First-principles data

crystal	space group	system	theory	result	experimental value
In2Pb3O6	I4/mmm	-	r2SCAN meta-GGA	electron band mass 0.48 mₑ	-
BiIn4S3	I4/mmm	-	PET-MAD-S 1.6 (machine-learned potential)	volume 24.9 Å³ per atom	-
Se	C2221	-0.5% uniaxial strain along [100]	GW (G₀W₀@PBE)	calculated direct gap Eg,dir 1.893 eV	unstrained Se (P3221): smallest direct gap = 1.95 eV (at an unstated temperature)
B3N2P	Fmm2	at 2 GPa	DFT-LDA	volume 10.4 Å³ per atom	-
CoNi2Hg	P4/mmm	on the lattice of CoNi2Zn	r2SCAN meta-GGA	DOS within ~0.2 eV of EF 0.678 states/eV per atom; average Fermi velocity 3.623 10⁵ m/s; spin polarization near the Fermi level -63.54 %; Voigt–Reuss–Hill shear modulus 109.3 GPa; E_Hill 297.8 GPa; C11 624.3 GPa	-
Ge5Si7C4	Pm	at 15 GPa	rev-vdW-DF2	DOS within ~0.4 eV of EF 0.111 states/eV per atom	-
CrMn3Ni2	Amm2	+2.4% biaxial strain in the (001) plane, other dimensions held	GGA-PBEsol	DOS within ~0.2 eV of EF 1.433 states/eV per atom; total energy per atom referenced to zero strain 22.40 meV atom⁻¹; ⟨σ∥⟩ (tension positive) 13.57 GPa	-
HfRb2ClBr5	I4mm	-	HSE06 hybrid DFT	volume 35.0 Å³ per atom	-
MgCd3S2Te2	Pmm2	(100) in-plane biaxial strain of +0.8%	MS2	calculated band gap 1.13 eV	-
PZO (PbZrO3)	Pbam	-	GGA-PBEsol	volume 14.1 Å³ per atom	volume = 14.25 Å³/atom (300 K, diffraction)
PtSn2NbTe7Se	Pm	-2.25% axial strain along [001] at fixed cross-section	r2SCAN meta-GGA	DOS within ~0.4 eV of EF 0.493 states/eV per atom	-
Ir3RuCu2	P4mm	-	r2SCAN meta-GGA	volume 13.3 Å³ per atom	-